DFT results

Compound	Symmetry	System	Theory	Remark	Result	experiment
Cs2Mg2Br3I3	P-6m2	neutral Cs vacancy (site 1 of 2), 30-atom cell	PBE+D3	doubtful	net μ_spin per cell 0.000 μ_B; maximum site-projected spin moment 0.000 μ_B	-
molybdenite (MoS2)	P63/mmc, #194	neutral Mo-site vacancy, biaxial ε∥ = +1% on (0001), 24 atoms/cell	PBE+D3(BJ)	doubtful: the moment doesn't fit the electron count, so bands are partly filled on this k-mesh	net μ_spin per cell 1.81 μ_B; maximum site-projected spin moment 0.251 μ_B	-
InGa5As2Sb4	P1, #1	neutral interstitial Sb, 24 atoms/cell	PBE	-	maximum host-atom displacement 1.816 Å	-
ZnSe	-	(110) film, about 8 Å thick, with Te for the outermost Se	PBEsol+D3(BJ)	-	ionization potential 5.0 eV	-
3R-WS2	R3m, #160	2D slab, 1-layer slab	GLLB-SC	-	calculated Eg 2.6 eV	WS2 (R3m): optical gap = 2.02 eV (film, 1 layer, photoluminescence band centre)
Ti3Ta2NbC6 (titanium tantalum niobium carbide)	P2/m, #10	-	AM05	doubtful: it includes the strain energy of another functional's geometry	formation enthalpy -0.8 eV/atom	-
NbSiC2(11-20) surface	R3m, #160	6.4 Å slab	PBE	-	electron affinity χ 4.0 eV	-
MnGeCl6	R3, #146	-	PBEsol	-	net magnetization 0.6 μB per atom	-
V2CO2	I-4m2	sheet, 1 layer	LDA	-	DOS near EF (about ±0.2 eV) 0.788 states/eV per atom; spin polarization around the Fermi energy 43.46 %; maximum site-projected spin moment 0.426 μ_B	-
Mo	Im-3m	(111) surface, 12.8 Å film	PBE	-	surface energy γ 3.1 J m⁻²	Mo (bcc, Im-3m): mean surface energy = 2.2 J/m²
CeLaSb2Te2	P4mm, #99	neutral La on the Ce site, 24 atoms/cell	PBEsol	-	maximum site-projected spin moment 0.449 μ_B	-
Ba2Bi2O2Se3	C2/m	(010) surface, 4.2 Å film	PBEsol	-	surface energy γ 0.4 J m⁻²	-